Computed values

With evGW0@r2SCAN, we obtain for rhombohedral Cs2Pb2AsP (space group R3m, no. 160) a calculated smallest direct gap of 0.829 eV.
With PBE0, we obtain for cubic SrB6 (strontium boride) (space group Pm-3m, no. 221) (under uniaxial strain of -0.75% in the [110] direction) a calculated smallest direct gap of 1.062 eV. As measured, unstrained SrB6 (cubic hexaboride (CaB6 type), Pm-3m) has a band gap of 1.0 eV (20 K, ARPES).
With r2SCAN+D3(BJ), we obtain for SiNH6F (space group R3m) (at 0.5 GPa) a calculated smallest direct gap of 5.501 eV.
Calculations on cubic La2Zr2Se7 (lanthanum zirconium selenide) (space group Fd-3m, no. 227) with r2SCAN yield a calculated smallest direct gap of 1.296 eV.
With MN15, we obtain for tetragonal LuZnSbO (space group P4/nmm, no. 129) a calculated smallest direct gap of 2.388 eV.
With DD-PBE0, we obtain for Na2AlH5 (space group P4/mmm) a calculated smallest direct gap of 4.706 eV and a median photon energy of the optical transitions of 9.661 eV.
With HSE06, we obtain for trigonal intermetallic KLi2AcBi2 (space group P-3m1, no. 164) a calculated smallest direct gap of 1.338 eV.
With HSE06, we obtain for rhombohedral Cd3Zn5Se4Te4 (space group R3m, no. 160) (under uniaxial strain of -2.25% in the [0001] direction) a calculated smallest direct gap of 1.037 eV.
With GLLB-SC, we obtain for monoclinic Ga3Al5PAs7 (space group Pm, no. 6) (+1.6% axial strain along [001] at fixed cross-section) a calculated smallest direct gap of 1.785 eV.
With revM11, we obtain for C4H6N2S2Sn (space group Pmmn) a calculated smallest direct gap of 10.41 eV.
Calculations on α-WCl6 ([1-100]–[11-20] shear strain: +6.75%) with HSE06+D3 yield a calculated smallest direct gap of 2.821 eV, a hole effective mass (harmonic mean over directions) of 3.184 m_0, a strain energy of 1.292 meV/atom and a tangential stress of 0.213 GPa.
With HSEsol, we obtain for ilmenite-type ZnTiO3 (space group R-3) (+1% biaxial strain in the (0001) plane) a calculated smallest direct gap of 4.768 eV. As measured, unstrained ZnTiO3 (R-3) has a band gap of 3.1 eV.
Calculations on Na3Ag3Sb2 (space group R-3m) with AM05 yield a calculated smallest direct gap of 0.588 eV.
Calculations on orthorhombic intermetallic Cs2AuBi (space group Cmcm, no. 63) (under biaxial strain of +3% in the (100) plane) with HSE06 yield a calculated smallest direct gap of 1.106 eV, a strain energy of 6.994 meV/atom and a mean biaxial stress (tension positive) of 0.753 GPa.
With rev-vdW-DF2, we obtain for triclinic WSBr4 (space group P-1, no. 2) (pressure: 2 GPa) a calculated smallest direct gap of 1.183 eV.
With PBEsol, we obtain for monoclinic ordered In0.8Al0.2As (space group Cm, no. 8) (under biaxial strain of -0.75% in the (100) plane) (remark: doubtful: the gap is so narrow that the bands may be crossed or inverted) a calculated smallest direct gap of 0.026 eV.